Calculated properties

## ThNiGe [#194]
DFT-r2SCAN results
V/N: 20.0 A^3/atom

## Zn2Ge2AsP3 [C2]
DFT-r2SCAN results
V/N: 20.5 A^3/atom

## LiZnN [F-43m]
DFT-r2SCAN results
V/N: 9.6 A^3/atom
experimental value: volume = 9.67 Å³/atom (diffraction)

## La₁₁Cr₄ThN₂₀ [#75]
DFT-PBEsol results
V/N: 14.3 A^3/atom

## Ir₃BeGa₂ [#99]
DFT-r2SCAN results
V/N: 12.8 A^3/atom

## Y3O4 [Cmcm]
DFT-r2SCAN results
V/N: 13.8 A^3/atom

## CrOF [#59]
r²SCAN+U+rVV10 results
V/N: 10.7 A^3/atom

## Be₃GeTe₅ [#1]
r²SCAN+rVV10 results
V/N: 25.7 A^3/atom

## La₄Ge₂N [#139]
DFT-r2SCAN results
V/N: 27.7 A^3/atom

## Na2LiAgP2O7 [C2221]
r²SCAN+rVV10 results
V/N: 11.7 A^3/atom

## MoAs₂Te₂ [#156]
r²SCAN+rVV10 results
V/N: 25.8 A^3/atom

## CuGeAsSe [R3m]
DFT-r2SCAN results
V/N: 21.7 A^3/atom

## Nb5VC3 [P31m]
DFT-r2SCAN results
V/N: 13.6 A^3/atom

## Zr₃Al₂ [#136]
DFT-r2SCAN results
V/N: 20.5 A^3/atom

## Ba₄Ti₆O₁₃N [#42]
DFT-r2SCAN results
V/N: 12.8 A^3/atom

## Sc2Rh3Hg2 [I4/mmm]
DFT-r2SCAN results
V/N: 17.6 A^3/atom